At the PBE0 level, bismutocolumbite (BiNbO4) shows a volume of 14.0 Å³/atom. Experiment gives it a volume of 13.83 Å³/atom (diffraction).
At the r²SCANh level, B2S3-I shows a volume of 21.3 Å³/atom. As measured, B2S3 (P21/c) has a volume of 20.04 Å³/atom (diffraction).
At the DFT-LDA level, cubic PrB6 [Pm-3m] shows a volume of 9.8 Å³/atom. When it is measured, the volume is 10.00 Å³/atom (diffraction).
According to r²SCAN+D3, orthorhombic Ba2BiInSe5 [Cmc21] has a volume of 30.4 Å³/atom. Experimentally, it has a volume of 30.29 Å³/atom (293 K, diffraction).
According to optB88-vdW, MgCu2-type CaAl2 has a volume of 21.1 Å³/atom. Experimentally, it has a volume of 21.49 Å³/atom (diffraction).
According to vdW-DF2, Heusler Ni2TiGa [Fm-3m] has a volume of 13.7 Å³/atom. Measurements on it find a volume of 12.71 Å³/atom (diffraction).
According to AM05, Cr [Im-3m] has a volume of 11.1 Å³/atom. Experimentally, Cr (Im-3m) has a volume of 11.99 Å³/atom (diffraction).
According to vdW-DF3-opt2, orthorhombic Tl2Cu2SnS4 [Ibam] has a volume of 22.6 Å³/atom. Experimentally, Tl2Cu2SnS4 (Ibam) has a volume of 22.58 Å³/atom (175 K, diffraction).